First-principles data

zinc disulfide (Pa-3) / HSE06 / calculated band gap 2.5 eV [measured: band gap = 2.7 eV]
FeSi-type osmium monosilicide / PBE0 / calculated band gap 1.8 eV [measured: band gap = 0.34 eV (direct)]
gadolinium cuprate (I4/mmm) / B3LYP / calculated band gap 2.3 eV [measured: optical gap = 1.36 eV]
lithium nitride (P6/mmm), geometry optimized with r2SCAN / r2SCAN0 / calculated band gap 2.9 eV [measured: band gap = 2.2 eV (300 K)]
tetragonal bismuth oxyiodide, at the r2SCAN+rVV10 geometry / HLE17 / calculated band gap 2.1 eV [measured: band gap = 1.8 eV (PbFCl type, approximate)]
monoclinic hafnium oxide (P21/c) / PBE0 / calculated band gap 6.5 eV [measured: band gap = 5.8 eV (monoclinic)]
BaSn2S5 (Pccn) / PBE0 / calculated band gap 3.3 eV [measured: BaSn2S5 (orthorhombic): band gap = 2.35 eV (single crystal, approximate value)]
calcium iridate (Cmcm) / vdW-DF3-opt2 / calculated band gap 0.0 eV [measured: band gap = 0.34 eV (post-perovskite, resistivity)]
rubidium carbonate (P21/c) / vdW-DF3-opt2 / calculated band gap 3.6 eV
cubic yttrium oxide / HSEsol / calculated band gap 5.6 eV [measured: optical gap = 5.71 eV (cubic bixbyite, powder, diffuse reflectance)]
pyrope (Mg3Al2Si3O12), geometry optimized with r2SCAN / G0W0 from PBE / calculated band gap 8.2 eV [measured: band gap = 8.7 eV (pyrope, 300 K, normal-incidence specular reflectance)]
Li2 Mo1 O6 Te1 (P21/c), geometry optimized with r2SCAN / G0W0 from r2SCAN / calculated band gap 5.2 eV
α-cesium chloride (Pm-3m) / B3LYP / calculated band gap 6.5 eV [measured: band gap = 8.3 eV]
elpasolite cesium sodium bismuth chloride, at the r2SCAN+rVV10 geometry / G0W0 from r2SCAN, plus r2SCAN's shift by spin-orbit coupling / calculated band gap 5.2 eV [measured: optical gap = 3.1 eV (powder, diffuse reflectance)]
Bi2WO6 (Pca21), on the r2SCAN structure / G0W0 from HSE06 / calculated band gap 3.9 eV
Ga2Sn2S5 (Pna21), on the r2SCAN structure / B3LYP / calculated band gap 2.8 eV [measured: Ga2Sn2S5 (orthorhombic): band gap = 2.02 eV]
Gd1 H2 N1 O5 (P21) / HSE06 / calculated band gap 5.8 eV
2H-aluminum nitride / HSE06 / calculated band gap 5.6 eV [measured: band gap = 6.2 eV (2H, direct)]
alpha-BaZn2As2 (Pnma) / r2SCANh / calculated band gap 0.9 eV [measured: BaZn2As2 (tetragonal ThCr2Si2-type (beta), I4/mmm): band gap = 0.23 eV (ceramic, four-probe dc conductivity)]
α-potassium nitrate / HSE06 / calculated band gap 5.1 eV
cubic Sc2O3 (Ia-3) / HSEsol / calculated band gap 5.7 eV [measured: band gap = 5.9 eV (single crystal)]
CrCl3 (C2/m), on the r2SCAN+U+rVV10 structure / G0W0 from r2SCAN with spin-orbit coupling / calculated band gap 4.1 eV [measured: optical gap = 3.1 eV (monoclinic layered, optical transmission)]
Tl2TeI6 (P21/c) / PBEsol / calculated band gap 1.4 eV [measured: optical gap = 1.47 eV (optical)]
pyromorphite (lead chlorophosphate) / BLYP / calculated band gap 3.4 eV